First-principles data

Q: What does PET-MAD-S 1.6 (machine-learned potential) give for AlScN$_{2}$ in R3m, no. 160 (+1% [0001] uniaxial strain)?
A: The atomic volume is 12 A^3/atom.

Experiment gives SnPt2Sc (Fm-3m) a volume of 17.28 Å³/atom (diffraction).
Q: What does HSE06 give for SnPt$_{2}$Sc in P4/mmm, no. 123?
A: The atomic volume is 18 A^3/atom.

Task: estimate the rVV10 result for GaBrI$_{2}$ in P-1, no. 2 (at 8 GPa).
Answer: atomic volume 28 A^3/atom

Experiment gives unstrained SnAg2BaS4 (I222) a volume of 24.78 Å³/atom (diffraction).
Task: estimate the PBEsol result for SnAg$_{2}$BaS$_{4}$ in I222, no. 23 (-2.4% [010] uniaxial strain).
Answer: atomic volume 24 A^3/atom

Task: estimate the r2SCAN+rVV10 result for SrN$_{6}$ in Fddd, no. 70 (at 2.5 GPa).
Answer: atomic volume 14 A^3/atom

Q: What does HSE06 give for Co$_{2}$RuScC in P4/mmm, no. 123 (+2% biaxial strain parallel to (001)) (remark: doubtful)?
A: The atomic volume is 13 A^3/atom.

Q: What does optB88-vdW give for BiSb3P4S4 in P1?
A: The atomic volume is 28 A^3/atom.

Q: What does MS0 give for In$_{3}$AuBa$_{2}$ in Cm, no. 8 (at 8 GPa)?
A: The atomic volume is 26 A^3/atom.

Task: estimate the EAM (force field) result for AgAu in Pmma, no. 51.
Answer: atomic volume 17 A^3/atom

Measurements on unstrained SiC (F-43m) find a volume of 10.35 Å³/atom (diffraction).
Q: What does EDIP (force field) give for zinc-blende SiC (+0.5% biaxial strain parallel to (111))?
A: The atomic volume is 10 A^3/atom.

Q: What does HSE12s give for Sn$_{4}$Rh$_{4}$CaSr in Cmmm, no. 65 (-1.5% [001] uniaxial strain)?
A: The atomic volume is 22 A^3/atom.

Task: estimate the r2SCAN+rVV10 result for GaRhV in I4mm, no. 107.
Answer: atomic volume 13 A^3/atom

Task: estimate the PET-OMAD-S (machine-learned potential) result for Ge3Si2C in I-4m2 (at 2.5 GPa).
Answer: atomic volume 17 A^3/atom

Q: What does PBEsol give for AlNb in P2$_{1}$/m, no. 11?
A: The atomic volume is 16 A^3/atom.

Task: estimate the PBEsol result for LuIn4GaN6 in C2/m.
Answer: atomic volume 12 A^3/atom

Task: estimate the r2SCAN result for HfSn$_{2}$GeN$_{4}$ in Cm, no. 8.
Answer: atomic volume 15 A^3/atom